Simulation summary

YTaN₂O in Pmc2₁, No. 26; AM05; theoretical energy band gap 1.46 eV [experiment: YTaN2O (alloy, Pnma): band gap 2.1 eV (diffuse reflectance)]
InSbTe₂ in P4/mmm, No. 123; hybrid DFT (HSE06); theoretical energy band gap 0.00 eV
ScNiMg intermetallic in P-62m, No. 189; PBEsol+DMFT; largest paramagnetic-state d-shell local moment at long times 0.033 Bohr magnetons; largest unscreened (instantaneous) d-shell local moment 0.966 Bohr magnetons; quasiparticle mass enhancement 1.056
niobium carbide Nb₂C in P-3m1, No. 164, +1.6% biaxial strain parallel to (10-10); LAK; theoretical energy band gap 0.00 eV [experiment: unstrained NbC0.5 (alloy, orthorhombic): band gap 0 eV (a metal, no gap)]